Formula  Space group  Case  Method  Calculated bandgap energy [eV]  experiment
cubic perovskite SrFeO3  Pm-3m  spins ferromagnetic  PBEsol  0.00  SrFeO3 (Pm-3m): band gap = 0.0 eV (film, ellipsometry)
Zn2HfSnO6  R3  at 8 GPa  PBEsol  2.85  -
Hf1 Na2 O4 Zn1  C2/m  +1.2% shear strain between [010] and [100]  PBE0  5.40  -
Fe3 In1 Ir4  Pmmm  -  PBE  0.00  -
InAl4BN6  P3m1  -  HSE03  2.17  -
PtSi (platinum monosilicide)  Pnma  on the lattice of TiSi  LDA  0.00  unstrained PtSi (phase not stated): band gap = 0 eV (metallic, no gap)
Cl3 I3 La2  Amm2  -  GW (G₀W₀@PBE)  4.86  -
cubic lead hafnium oxide  Pm-3m  -  rSCAN  2.93  PbHfO3 (perovskite, Pbam): band gap = 3.4 eV (optical measurement)
W2TiReS8  P3m1  -  PBEsol  0.00  -
Si3Ge5  P-43m  +1% biaxial strain in the (001) plane  GW (G₀W₀@PBE)  0.68  -
Co2 Ir1 Nb1  P4/mmm  -  MS2  0.00  -
spinel cadmium thiochromite  Fd-3m  spins ferromagnetic  PBEsol+U  1.04  CdCr2S4 (spinel, Fd-3m): optical gap = 1.57 eV (absorption edge)
ScB2N3  Fmm2  -  LDA  0.00  -
ScGa2Al3N6  Cm  -  PBEsol  3.00  -
Ag2V3S6Te  P-62m  -  PBEsol+SOC  0.00  -
rhombohedral perovskite BiAlO3  -  -  HSE06  3.97  -